Computed values

compound & space group & system & functional & remark & result & experiment \\
\hline
tetragonal GeP & - & - & r²SCAN & - & mean atomic volume 17.8 Å³/atom & GeP (C2/m): volume = 20.75 Å³/atom (90 K, diffraction) \\
orthorhombic Co$_3$Ni$_3$Cu$_2$ & #31 & m/n superlattice, m = 2, n = 2 & GGA-PBEsol & - & avg. distance from Co to its 12 NNs 2.467 Å & - \\
cubic Be$_4$IrAl & #216 & - & GGA-PBEsol & - & hole eff. mass (directional harmonic avg.) 0.290 m_e; Voigt–Reuss–Hill shear modulus 175.5 GPa; Young's modulus (Voigt–Reuss–Hill average) 402.8 GPa; elastic constant C$_{11}$ 436.9 GPa; elastic constant C$_{12}$ 67.22 GPa; elastic constant C$_{44}$ 169.5 GPa & - \\
WPtRhCo & Pma2 & 2 + 2 superlattice & PBEsol+DMFT & - & largest long-lived d-shell local moment in the paramagnetic state 0.440 Bohr magnetons; maximum equal-time d-shell moment 1.527 Bohr magnetons; quasiparticle mass enhancement 1.436 & - \\
rhombohedral Hf$_2$ZnN & #166 & - & r²SCAN & - & density of states within about 0.4 eV of the Fermi energy 0.355 states/eV per atom & - \\
tetragonal Pt$_4$NiCu$_3$ & #123 & - & r²SCAN & - & mean atomic volume 13.4 Å³/atom & - \\
trigonal PdTeSe & #156 & m/n superlattice, m = 3, n = 3 & rVV10 & - & bulk elastic modulus 60 GPa & - \\
cubic perovskite YAlO$_3$ & #221 & - & DSH & - & strong optical absorption onset E$_{onset}$ at 10 μm⁻¹ 7.238 eV; reflectivity at 589 nm 9.959 %; n at 589 nm 1.922; extinction coefficient at 589 nm 0.000; n at 193 nm 2.293; extinction coefficient at 193 nm 0.006 & YAlO3 (Pnma): refractive index = 1.938 (at 589 nm) \\
Rb2TeSeS4 & P1 & - & GGA-PBEsol & doubtful & hole eff. mass (directional harmonic avg.) 1.266 m_e & - \\
rhombohedral AcHClI & #160 & - & LMBJ & - & electron effective mass 0.77 m_e & - \\
BaCaMg4Sb4 & Cmme & 2 + 2 superlattice & HSE & - & computed band gap 0.64 eV & - \\
rocksalt CdO & - & - & r²SCAN & doubtful: the gap is so narrow that the bands may be crossed or inverted & computed band gap 0.10 eV & optical gap = 2.1 eV (mostly optical values, may exceed electronic gap) \\
tetragonal SrMg$_2$P$_2$ & #139 & - & HSE & - & formation energy per atom -0.94 eV per atom & - \\
tetragonal Co$_2$ZrSi$_2$ & #139 & - & MACE-MPA-0 (machine-learned potential) & - & formation energy per atom -0.81 eV per atom & - \\
3R-AgInO$_2$ & - & - & WC & doubtful: the gap is so narrow that the bands may be inverted & electron effective mass 0.27 m_e & - \\
orthorhombic LaCuHgAu & #38 & m/n superlattice, m = 1, n = 1 & HISS & - & mean atomic volume 23.0 Å³/atom & - \\